GaAl6P2As5 (Imm2) by r2SCAN => calculated largest eigenvalue gap in the neighborhood of the Fermi level 1.768 eV, calculated energy of the lowest unoccupied state relative to the highest occupied state 1.768 eV
Bi2Si3O9 (P6_3/m), Er on the Bi site (Er_Bi), 1-in-4 replacement by r2SCAN (remark: doubtful) => calculated largest eigenvalue gap in the neighborhood of the Fermi level 2.777 eV
tetragonal BaTiO3 (P4mm), Sr substituting for Ba, 1 in 8 by AM05 => calculated largest eigenvalue gap in the neighborhood of the Fermi level 1.805 eV, calculated energy of the lowest unoccupied state relative to the highest occupied state 1.805 eV [measured: undoped BaTiO3 (P4mm): band gap = 3.2 eV]
Ga7As6Sb (Cm), Ge substituting for As (site 1 of 3), 1 in 12 by HSE06 => calculated largest eigenvalue gap in the neighborhood of the Fermi level 0.726 eV, calculated energy of the lowest unoccupied state relative to the highest occupied state 0.000 eV
Sr2FeNbO6 (strontium iron niobate) (P2_1/c), neutral Sr antisite on the Nb site (Sr_Nb), supercell size: 40 atoms by HSE12 (remark: not the ground state) => calculated largest eigenvalue gap in the neighborhood of the Fermi level 1.815 eV, calculated energy of the lowest unoccupied state relative to the highest occupied state 1.815 eV, total magnetic moment per cell 17 μ_B [measured: undoped Sr2FeNbO6 (cubic double perovskite, Fm-3m): band gap = 2.06 eV]
YSeO3F (P21/c), S substituting for Se, 1 in 4 by vdW-DF-cx => calculated largest eigenvalue gap in the neighborhood of the Fermi level 3.877 eV, calculated energy of the lowest unoccupied state relative to the highest occupied state 3.877 eV
AgInSiSe4 (I-4), Cd substituting for Ag, 12.5% Cd by PBEsol+D3(BJ) => calculated largest eigenvalue gap in the neighborhood of the Fermi level 1.095 eV, calculated energy of the lowest unoccupied state relative to the highest occupied state 0.000 eV
wolframite-type scandium tantalate, Re on the Sc site (Re_Sc), 1-in-4 replacement by HSE06 => calculated largest eigenvalue gap in the neighborhood of the Fermi level 2.107 eV, calculated energy of the lowest unoccupied state relative to the highest occupied state 1.258 eV, total magnetic moment per cell 2 μ_B, highest spin magnetic moment among all atomic sites 1.790 μ_B
AgBO2 (silver metaborate) (C2/m) by BEEF-vdW => calculated largest eigenvalue gap in the neighborhood of the Fermi level 1.768 eV, calculated energy of the lowest unoccupied state relative to the highest occupied state 1.768 eV
In3Ga2P2As3 (Imm2) by r2SCAN+rVV10 => calculated largest eigenvalue gap in the neighborhood of the Fermi level 0.667 eV, calculated energy of the lowest unoccupied state relative to the highest occupied state 0.667 eV
KCuBi2S4 (P21), Ag substituting for K, 1 in 4 by HSE06 => calculated largest eigenvalue gap in the neighborhood of the Fermi level 1.510 eV, calculated energy of the lowest unoccupied state relative to the highest occupied state 1.510 eV
Hf3TiS2Se6 (C2/m) by r2SCAN+D3(BJ) => calculated largest eigenvalue gap in the neighborhood of the Fermi level 0.335 eV, calculated energy of the lowest unoccupied state relative to the highest occupied state 0.335 eV
Ca3BSbO3 (P6_3/mmc), S on the O site (S_O), 1-in-18 replacement by r2SCAN => calculated largest eigenvalue gap in the neighborhood of the Fermi level 2.492 eV, calculated energy of the lowest unoccupied state relative to the highest occupied state 2.492 eV
WO3 (tungsten(VI) oxide) (P-42_1m) by r2SCAN => calculated largest eigenvalue gap in the neighborhood of the Fermi level 1.650 eV, calculated energy of the lowest unoccupied state relative to the highest occupied state 1.650 eV [measured: WO3 (P21/c): band gap = 2.72 eV]
Cd5ZnS5Te (Cm), Cl on the S site (Cl_S) (site 3 of 5), 1-in-15 replacement by PBEsol => calculated largest eigenvalue gap in the neighborhood of the Fermi level 0.378 eV, calculated energy of the lowest unoccupied state relative to the highest occupied state 0.000 eV
BiSb5Se2Te7 (P3m1), P on the Se site (P_Se) (3-fold site), 1-in-6 replacement by HSE06+D3(BJ) => calculated largest eigenvalue gap in the neighborhood of the Fermi level 0.447 eV, calculated energy of the lowest unoccupied state relative to the highest occupied state 0.000 eV
Pb4SnSe4Te (Cm), neutral Pb monovacancy (V_Pb) (site 4 of 4), supercell size: 30 atoms by HSE06 => calculated largest eigenvalue gap in the neighborhood of the Fermi level 0.845 eV, calculated energy of the lowest unoccupied state relative to the highest occupied state 0.000 eV [measured: undoped Pb4SnSe4Te (alloy, Fm-3m): band gap = 0.14 eV (300 K, handbook value)]
In8SeS7 (Pm), Br on the S site (Br_S) (site 1 of 7), 1-in-14 replacement by HSE06 => calculated largest eigenvalue gap in the neighborhood of the Fermi level 1.324 eV, calculated energy of the lowest unoccupied state relative to the highest occupied state 0.000 eV
AgAlTe2 (silver aluminum telluride) (I-42d), Fe on the Al site (Fe_Al), doped with 25% iron by HSE06 => calculated largest eigenvalue gap in the neighborhood of the Fermi level 0.926 eV, calculated energy of the lowest unoccupied state relative to the highest occupied state 0.926 eV, total magnetic moment per cell 5 μ_B, highest spin magnetic moment among all atomic sites 3.853 μ_B [measured: undoped AgAlTe2 (I-42d): band gap = 2.27 eV (300 K, room-temperature measurement quoted from Tell et al.)]
B3 BeSe, Ag atom occupying a Be lattice site, 1 in 27 by HSE06 => calculated largest eigenvalue gap in the neighborhood of the Fermi level 2.669 eV, highest spin magnetic moment among all atomic sites 0.146 μ_B [measured: undoped BeSe (F-43m): band gap = 4.2 eV]
RbK2Cu3As2 (R-3m), Sn on the As site (Sn_As), 1-in-8 replacement by HSE06 => calculated largest eigenvalue gap in the neighborhood of the Fermi level 0.842 eV, calculated energy of the lowest unoccupied state relative to the highest occupied state 0.000 eV, total magnetic moment per cell 1 μ_B, highest spin magnetic moment among all atomic sites 0.262 μ_B
BrCl (bromine monochloride) (Cmcm), neutral Cl monovacancy (V_Cl), supercell size: 32 atoms by LDA (remark: doubtful: the run may have ended in a false, metastable or unconverged electronic or spin state) => calculated largest eigenvalue gap in the neighborhood of the Fermi level 1.494 eV
BeCd3Te4 (P-43m) by LDA => calculated largest eigenvalue gap in the neighborhood of the Fermi level 0.986 eV, calculated energy of the lowest unoccupied state relative to the highest occupied state 0.986 eV
montroydite (mercury(II) oxide) by HSE06 => calculated largest eigenvalue gap in the neighborhood of the Fermi level 2.387 eV, calculated energy of the lowest unoccupied state relative to the highest occupied state 2.387 eV [measured: band gap = 2.2 eV]